Formula  Symmetry  Case  lab value  Method  Remark  Result
LaBO₃  -  (010)-oriented film, ca. 8 Å thick, outermost oxygen exchanged for sulfur  -  GGA-PBEsol  -  mean nearest-neighbor separation 1.633 Å; thickness between the outermost atoms 8.300 Å; substituent–host nearest-neighbor distance in the film 1.802 Å
(001) tetragonal IrO₂ surface  P4₂/mnm, no. 136  film thickness 4.8 Å  -  GGA-PBE  -  work function Φ 4.81 eV
monoclinic Y₃Ga₂InN₆  Cm, no. 8  -  -  GGA-PBE  -  harmonic mean of the directional hole effective masses 0.585 m₀
(010) monoclinic MgCdZn₂Te₄ surface  Cm, no. 8  film thickness 6.6 Å  -  LAK  -  E_vac − E_CBM 3.39 eV
NbS2  P63/mmc  sheet, 3 layers  -  DFT-LDA  -  work function Φ 6.37 eV
cubic Co  Fm3̄m, no. 225  Ni at a substitutional site, doped with 12.5% nickel  -  AM05  -  density of states within about 0.4 eV of the Fermi energy 1.051 states/eV per atom; spin polarisation near the Fermi level -67.54 %; net spin magnetic moment per cell 12.1 μB; largest on-site spin moment 1.699 μB
Bi2Se3  -  Cl substituting for Se (6-fold site) in a sheet, under +1% of biaxial strain in its plane, 8.33% Cl  -  HSE06 hybrid DFT  -  work function Φ 4.51 eV
rhombohedral In₂Ga₂AlSb₅  R3m, no. 160  -  -  GGA-PBEsol  doubtful: it includes the strain energy of another functional's geometry  formation energy per atom -0.08 eV per atom
(010) monoclinic HfZrO₄ surface  P2₁/m, no. 11  film thickness 5.4 Å  -  GGA-PBEsol  doubtful: the cell's symmetry or starting geometry may have kept it from a lower structure  ionization potential (IP) 5.18 eV
GaAlN2  C222  Pb substituting for Al, under -0.5% of biaxial strain in the (110) plane ({100} on the underlying cubic axes), 1 in 8  -  PBE+D3(BJ)  doubtful: it includes the strain energy of another functional's geometry  energy of substitution 6.10 eV
Ge5SiC2  R3m  B substituting for Si, 1 in 4  -  r2SCAN meta-GGA  -  density of states within about 0.4 eV of the Fermi energy 0.080 states/eV per atom
orthorhombic SnSi₅  Imm2, no. 44  -  -  GGA-PBEsol  -  lattice parameter a 3.965 Å; lattice constant b 11.89 Å; length of lattice vector c 5.620 Å; density 3.249 g/cm3; mean nearest-neighbor separation 2.384 Å; closest contact distance among atoms other than hydrogen 2.349 Å
Hf₃NbS₈  -  atomically thin sheet  -  GGA-PBE  -  mean nearest-neighbor separation 2.524 Å; thickness between the outermost atoms 3.192 Å; lattice parameter a 6.983 Å; mean Hf–neighbor distance (6 nearest neighbors) 2.574 Å; mean Nb–neighbor distance (6 nearest neighbors) 2.496 Å
(110) tetragonal Mn₂ZnAl surface  P4/mmm, no. 123  film thickness 3.8 Å  -  GGA-PBE  -  magnetic moment per atom 1.69 μ_B/atom
TiTaAlC  P-3m1  neutral Ta vacancy, 32-atom cell, from the pure elements  -  GGA-PBEsol  -  E_f 4.12 eV
hexagonal LiO  -  -  volume 8.37 Å³/atom (diffraction)  PBE+D3(BJ)  -  cell volume per atom 8.1 Å3/atom